Calculated properties

Q: What does GGA-PBEsol give for Al₂BNP₂ (space group Cm)?
A: The bulk modulus is 134 GPa.

Task: estimate the DD-RSH-CAM result for Zr3SSe5 (space group P3m1) (at 2 GPa).
Answer: calculated band gap 0.7 eV

Q: What does r²SCAN give for lead germanide (PbGe₅) (space group P6₃mc) (remark: doubtful; metallic, and in good metals electrons carry most of the heat; the lattice part leaves out scattering by electrons, so may be too high)?
A: The lattice thermal conductivity along the c axis at 300 K is 5.087 W/(m K).

Task: estimate the B1WC result for copper scandium oxide (space group Pna2₁).
Answer: calculated smallest direct gap 2.640 eV
When CuScO2 (3-layer polytype, R-3m) is measured, the optical gap is 3.88 eV (powder, UV-vis absorption spectra).

Task: estimate the GGA-PBEsol result for magnesium copper selenide (MgCu₂Se₂) (space group R-3m).
Answer: bulk modulus 77 GPa

Q: What does PET-OMAD-S (machine-learned potential) give for ZrVGa intermetallic (space group P4/nmm) (on the lattice of ZrVSi) (remark: without LO-TO splitting)?
A: The highest zone-center phonon frequency is 295 cm-1.

Q: What does GFN1-xTB (tight binding) give for zirconium selenide (Zr₂Se) (space group P6₃/mmc) (+1.5% biaxial strain in the (11-20) plane) (remark: doubtful: it relaxed to a cell whose proportions differ from the given one's by over 8%)?
A: The volume is 27 Å³/atom.
In the lab, unstrained Zr2Se (Pnnm) shows a volume of 19.91 Å³/atom (diffraction).

Task: estimate the r²SCAN result for SrLaPS (space group R3m).
Answer: calculated smallest direct gap 1.420 eV

Q: What does AM05 give for RuNiCuAl2 (space group I4mm) (+2.4% uniaxial strain along [110])?
A: The density of states within about 0.2 eV of the Fermi level is 0.455 states/eV per atom.

Task: estimate the GGA-PBEsol result for W₆PtAl intermetallic (space group Pm-3).
Answer: volume 15 Å³/atom

Task: estimate the r²SCANh result for Ga2AlB3N2P4 (space group Cm) (+1.5% biaxial strain in the (001) plane, other dimensions held).
Answer: calculated band gap 1.0 eV

Task: estimate the AM05 result for 4H-zinc sulfide (+1.2% uniaxial strain along [11-20]).
Answer: energy relative to the unstrained cell 0.778 meV/atom and uniaxial stress, positive in tension 1.127 GPa